Formula & Space group & Theory & Result & lab value \\
\hline
SrZnSb3 & Pbcm & r2SCAN & computed band gap 0.00 eV & - \\
Ag2Cd5SnO8(001) surface & I4/mmm & r2SCAN & surface energy 0.28 J/m2 & - \\
LiV2Mo4N8 & Pbam & r2SCAN & largest atomic moment 1.08 μB; magnetisation 0.00 T; size of the spin polarisation at Fermi level 0.00 %; lead of parallel spins over the best other order -38 meV per magnetic atom & - \\
Sn2SiO6 & Pnnm & r²SCAN+rVV10 & magnetic moment 0.00 μB/atom & - \\
TiGe2N4 & R-3m & r2SCAN & density 5.15 g/cm³; energy above competing phases 67 meV/atom; cohesive energy 5.12 eV/atom & - \\
SrAu5Al2As & P1 & r2SCAN & computed band gap 0.00 eV & - \\
marcasite-type chromium diantimonide & - & r²SCAN+rVV10 & largest atomic moment 3.04 μB; magnetisation 0.00 T; size of the spin polarisation at Fermi level 0.00 %; lead of parallel spins over the best other order -82.4 meV per magnetic atom & ordered moment = 1.9 μB (orthorhombic marcasite, for Cr, neutron diffraction); CrSb2 (I4/mcm): saturation moment per atom = 0.4 μB (saturation moment) \\
Hg2GeBi4 & I4/mmm & r²SCAN+rVV10 & formation energy 0.19 eV/atom & - \\
LiAg3Se2 & P-3m1 & r²SCAN+D4 & volume 21.3 Å³/atom & - \\
Ba2HF3 & Pn-3m & r2SCAN & shear modulus 25 GPa; Young's modulus 64 GPa & - \\
Y2ScZrO5N & P21 & r2SCAN & density 5.33 g/cm³; energy above competing phases 77 meV/atom; cohesive energy 7.13 eV/atom & - \\
LiBe4P3 & I-4m2 & r2SCAN & shear modulus 37 GPa; Young's modulus 92 GPa & - \\
CsZr3F13 & R-3m & r²SCAN+rVV10 & volume 17.1 Å³/atom & - \\
ZrRuP2 & Pbcn & r²SCAN+rVV10 & magnetic moment 0.00 μB/atom & - \\
Au3IrOF4 & P-1 & r²SCAN+rVV10 & largest atomic moment 0.86 μB; magnetisation 0.00 T; size of the spin polarisation at Fermi level 0.00 %; lead of parallel spins over the best other order -14 meV per magnetic atom & - \\
ZnInPTe & Pmn21 & r²SCAN+rVV10 & volume 26.7 Å³/atom & - \\